{"compound": "laffittite (AgHgAsS3)", "method": "DFT-r2SCAN", "average volume per atom [Å3/atom]": 22.7, "measured": "volume = 21.86 Å³/atom (diffraction)"}
{"compound": "Cd1 Cs2 Se2", "space_group": "Ibam", "method": "r2SCAN+rVV10", "average volume per atom [Å3/atom]": 37.8}
{"compound": "Ni2 Sc7 Te2", "space_group": "Imm2", "system": "spin-restricted", "method": "DFT-r2SCAN", "average volume per atom [Å3/atom]": 21.5}
{"compound": "Bi3 Gd2 K15", "space_group": "P-3m1", "method": "DFT-r2SCAN", "average volume per atom [Å3/atom]": 64.7}
{"compound": "F6 Na1 Sc1 Ti1", "space_group": "P-31c", "method": "DFT-r2SCAN", "average volume per atom [Å3/atom]": 13.6}
{"compound": "Mn5Ta2O12", "space_group": "R-3", "method": "DFT-r2SCAN", "average volume per atom [Å3/atom]": 10.9}
{"compound": "Br8 Lu2 Sn1", "space_group": "C2/m", "method": "optB86b-vdW", "average volume per atom [Å3/atom]": 33.3}
{"compound": "F8 I2 Pb5", "space_group": "R3m", "method": "r2SCAN+rVV10", "average volume per atom [Å3/atom]": 19.9}
{"compound": "Cl3 O1 P1", "space_group": "Pnma", "method": "r2SCAN+D4", "average volume per atom [Å3/atom]": 24.2}
{"compound": "Be2 P2 Yb1", "space_group": "P-3m1", "system": "spin-restricted", "method": "DFT-r2SCAN", "average volume per atom [Å3/atom]": 15.5}
{"compound": "Fe4 O5", "space_group": "Cmcm", "method": "PBE+U", "average volume per atom [Å3/atom]": 10.4, "measured": "volume = 9.94 Å³/atom (diffraction)"}
{"compound": "Br2 Pt2 Se1", "space_group": "C2/c", "method": "DFT-r2SCAN", "average volume per atom [Å3/atom]": 25.4}
{"compound": "H6 Ir1 Li1 Mn1", "space_group": "F-43m", "method": "DFT-r2SCAN", "average volume per atom [Å3/atom]": 8.0}
{"compound": "Be2 Ge1 N4 Si1", "space_group": "I-42m", "method": "r2SCANh", "average volume per atom [Å3/atom]": 8.7}
{"compound": "Be2 N2 Zn1", "space_group": "Amm2", "method": "DFT-HSE06", "average volume per atom [Å3/atom]": 8.8}
{"compound": "Cs2Au3In", "space_group": "Pmma", "method": "DFT-PBE", "average volume per atom [Å3/atom]": 32.3}
{"compound": "Mn2 Na2 O1 Se2", "space_group": "I4/mmm", "method": "DFT-r2SCAN", "average volume per atom [Å3/atom]": 18.4}
{"compound": "Cr1 K1 Se1", "space_group": "P4/nmm", "method": "r2SCAN+rVV10", "average volume per atom [Å3/atom]": 24.1}
{"compound": "As2 Cd2 Sr1", "space_group": "I4/mmm", "method": "DFT-r2SCAN", "average volume per atom [Å3/atom]": 25.3}
{"compound": "Ag1 S2 Y1", "space_group": "P2_12_12_1", "method": "DFT-r2SCAN", "average volume per atom [Å3/atom]": 22.2}
{"compound": "CuBrCl8", "space_group": "P-1", "method": "DFT-PBE", "average volume per atom [Å3/atom]": 37.9}
{"compound": "Au1 I4 Li1", "space_group": "P-1", "method": "DFT-HSE06", "average volume per atom [Å3/atom]": 40.4, "measured": "Au1 I4 Li1 (P21/c): volume = 33.09 Å³/atom (diffraction)"}
{"compound": "Co2 Si3", "space_group": "P-4c2", "method": "DFT (LDA)", "average volume per atom [Å3/atom]": 11.6}
{"compound": "Ba1 Lu2 Ni1 O5", "space_group": "Immm", "method": "r2SCAN+U", "average volume per atom [Å3/atom]": 13.2, "measured": "Ba1 Lu2 Ni1 O5 (Pnma): volume = 13.13 Å³/atom (diffraction)"}